Simulation summary

tetragonal Fe4BaRaO8 in P-4; r2SCAN+U; net magnetic moment μ: 0.00 μB per atom
Mn16O31 in Cm; r2SCAN+U; rigidity modulus: 68 GPa; E-modulus: 171 GPa
hexagonal BeYbSi in P63/mmc; r²SCAN; ΔE_f: -0.53 eV per atom
MnCr2O8 in P-3; r2SCAN+U+rVV10; ΔE_f: -1.54 eV per atom
triclinic NbIBr3 in P-1; HSE; computed band-gap energy: 1.39 eV
tetragonal NiMn3N in I4/mcm; r²SCAN; ΔE_f: -0.36 eV per atom
monoclinic Li3Ca2C2N13 in C2/m; r2SCAN+rVV10; density ρ: 2.06 g/cc; ΔE vs. competing phases: 52 meV/atom; cohesive energy (E_coh): 4.88 eV per atom
monoclinic FeAsO4 in P21/c; r2SCAN+U; volume: 9.8 Å³ per atom [experiment: FeAsO4 (Imma): volume 13.14 Å³/atom (293 K, diffraction)]
ZrVF6 in Fm-3m; GGA-PBE; density ρ: 3.10 g/cc; ΔE vs. competing phases: -27 meV/atom; cohesive energy (E_coh): 5.62 eV per atom
orthorhombic Cr2SiB2 in Pmmn; r²SCAN; net magnetic moment μ: 0.00 μB per atom
orthorhombic CoHf3B2 in Amm2; r²SCAN; density ρ: 12.18 g/cc; ΔE vs. competing phases: 82 meV/atom; cohesive energy (E_coh): 6.62 eV per atom; N(E_F): 0.54 per eV per atom
orthorhombic Ta2CaCs2O7 in Fmm2; r²SCAN; density ρ: 6.70 g/cc; ΔE vs. competing phases: 26 meV/atom; cohesive energy (E_coh): 6.19 eV per atom
monoclinic RuYSr2O6 in P21/c; HSE; ΔE_f: -2.54 eV per atom
cubic MgLu2O4 in Fd-3m; GGA-PBE; density ρ: 7.50 g/cc; ΔE vs. competing phases: 114 meV/atom; cohesive energy (E_coh): 6.36 eV per atom
cubic ScYF6 in Fm-3m; r2SCAN+U; volume: 18.4 Å³ per atom
monoclinic Mn2Se2S in C2/m; r²SCAN; ΔE_f: -0.80 eV per atom
tetragonal NiSc2Si2 in P4/mbm; GGA-PBE; volume: 16.1 Å³ per atom
2H-SiC in P63mc; GGA-PBE; ΔE_f: -0.20 eV per atom [experiment: SiC (phase not stated): formation enthalpy -65.3 kJ/mol (298 K, marked uncertain)]
anticotunnite Li2O; GGA-PBE; volume: 7.9 Å³ per atom [experiment: Li2O (Fm-3m): volume 8.22 Å³/atom (diffraction)]
rhombohedral PaLuO4 in R-3m; HSE; computed lowest direct bandgap: 4.90 eV
rhombohedral PrKO2 in R-3m; r²SCAN; density ρ: 4.86 g/cc; ΔE vs. competing phases: -118 meV/atom
AgBiS2 in C2; r2SCAN+D4; ΔE_f: -0.33 eV per atom [experiment: AgBiS2 (phase not stated): formation enthalpy -118.6 kJ/mol (298 K, EMF)]
triclinic MoGd2LiO6 in P-1; r²SCAN; volume: 12.6 Å³ per atom
monoclinic Y4N2SeS2 in C2/m; the RPA on the volume (on PBEsol's orbitals); volume in the random-phase approximation: 21.62 Å³ per atom
Nb4I9Cl3 in P1; r2SCAN+D4; density ρ: 5.29 g/cc; ΔE vs. competing phases: 26 meV/atom
tetragonal TaSF2 in P4/mmm; GGA-PBE; ΔE_f: -2.02 eV per atom
tetragonal CdAg4Ca4 in I4/mmm; r²SCAN; density ρ: 4.78 g/cc; ΔE vs. competing phases: 25 meV/atom; cohesive energy (E_coh): 2.61 eV per atom; N(E_F): 0.49 per eV per atom
hexagonal GaOs6B3 in P-6m2; r²SCAN; ΔE_f: -0.10 eV per atom
monoclinic Rh2PtO4 in P2/c; r²SCAN; ΔE_f: -0.61 eV per atom
orthorhombic Mn2O3 in Imm2; r2SCAN+U; volume: 10.9 Å³ per atom [experiment: Mn2O3 (Ia-3): volume 10.44 Å³/atom (diffraction)]
orthorhombic WUCN in Pnma, no spin; r²SCAN; density ρ: 15.22 g/cc; cohesive energy (E_coh): 7.22 eV per atom; N(E_F): 1.441 per eV per atom
K3NiS3 in C2/m; r²SCAN; max. atomic moment: 1.46 μB; net magnetization: 0.00 T; energy change from FM to the most stable non-FM ordering: -83 meV per magnetic atom